Compound  Symmetry  System  Theory  Remark  Result  experimental value
Co8Ru  I4/mmm  -  r2SCAN  -  Hill-averaged shear modulus GH 95.80 GPa; Hill-averaged Young's modulus 250.4 GPa; elastic constant C11 386.1 GPa; elastic constant C12 82.43 GPa; elastic constant C13 181.2 GPa; elastic constant C33 281.6 GPa  -
tetragonal TlMg₅Ag₄  No. 123  under biaxial strain of +3% in the (001) plane  PBEsol  -  optical reflectance for 589 nm light 83.32 %; optical constant n at 589 nm 1.028; imaginary part of the refractive index at 589 nm 4.533; optical constant n at 193 nm 0.555; imaginary part of the refractive index at 193 nm 1.326  -
monoclinic GaAsO₄  No. 12  -  HSE06  -  calculated direct gap Eg,dir 3.554 eV  -
keatite (SiO₂)  -  uniaxial strain ε = -1.5% along [001]  CHGNet 0.3.0 (machine-learned potential)  -  ΔE vs. the undeformed cell 0.253 meV atom⁻¹; uniaxial stress (tension positive) -0.288 GPa  -
Li4Sr4As3P  Pm  -  BEEF-vdW  -  conduction-band effective mass 0.48 m0  -
B1 CdSe  -  sheared by +5.4% between the [110] and [001] axes  r2SCAN  doubtful: the average over energy may be far from the value at the Fermi level itself, and can even change the other way  D(E) averaged from about 0.2 eV below to about 0.2 eV above EF 0.140 states/eV per atom  -
HfMo3Se2Te6  P3m1  -2.4% uniaxial strain along [0001]  HSE06  -  D(E) averaged from about 0.4 eV below to about 0.4 eV above EF 0.117 states/eV per atom  -
tetragonal MgNi₈  No. 139  lattice parameters set to Ni₈Al values  HISS  -  calculated energy band gap 0.00 eV  -
Sn  P43212  -  r2SCAN  -  ρ 6.324 g/cc; mean nearest-neighbour distance 2.873 Å; cell parameter a 6.834 Å; lattice constant c 8.009 Å; avg. NN distance at the Sn site (4 neighbors) 2.883 Å  Sn (body-centred tetragonal, I41/amd): density = 7.28 g/cm³
orthorhombic TiCaN₂  No. 59  -  PBEsol  -  θD from the mean sound velocity 574.3 K  -
orthorhombic MoAs₂  No. 36  -  r2SCAN  -  volume per atom 17.1 Å³ per atom  MoAs2 (C2): volume = 16.77 Å³/atom (diffraction)
monoclinic Al₂Se₅  No. 12  at a pressure of 4.5 GPa  r2SCAN+D3(BJ)  -  conduction-band effective mass 0.26 m0  -
triclinic C₄H₂₀Cl₆Ir₂O₆  No. 2  under biaxial strain of -0.8% in the (001) plane  r2SCAN+D3(BJ)  doubtful  conduction-band effective mass 3.98 m0  -
β-Ge₃N₄  -  -  r2SCAN  doubtful  hole effective mass (harmonic mean over directions) 5.664 m0  -
trigonal Ge₃Si₂C  No. 156  at a pressure of 4 GPa  PBEsol  -  volume per atom 17.4 Å³ per atom  -
orthorhombic CrSi₂  No. 70  sheared by +2.25% between the [010] and [100] axes  TASK  -  calculated direct gap Eg,dir 0.721 eV  unstrained CrSi2 (P6222): smallest direct gap = 0.67 eV (optical absorption)
tetragonal MnLaNP  No. 129  under biaxial strain of +3% in the (001) plane  HSE06  -  magnetization M 0.45 μB per atom  -
monoclinic C₂₀H₈N₂S₄  No. 4  at a pressure of 4.5 GPa  optPBE-vdW  -  conduction-band effective mass 6.59 m0  -
W6PtAl  Pm-3  -  r2SCAN  -  bulk modulus B0 297 GPa  -
tetragonal WC  No. 141  lattice parameters set to WB values  r2SCAN  -  mean nearest-neighbour distance 2.039 Å; avg. NN distance at the C site (2 neighbors) 2.128 Å  -
MnCo4Ge6  I-42m  -  PBEsol  -  heat of formation -0.20 eV per atom  -
orthorhombic Cu₃Ag₃Co₂  No. 38  -  MACE-MPA-0 (machine-learned potential)  -  lowest ω_opt(Γ) (< 0 if imaginary) 70.86 cm^-1  -
monoclinic ordered BaCaZnAs₀.₅P₀.₅Bi  No. 8  -  HSE06  -  shortest Bi nearest-neighbour distance 2.780 Å; largest Bi–ligand distance in the first coordination shell 2.783 Å  -
tetragonal InScLa₂N  No. 123  -  BEEF-vdW  -  bulk modulus B0 71 GPa  -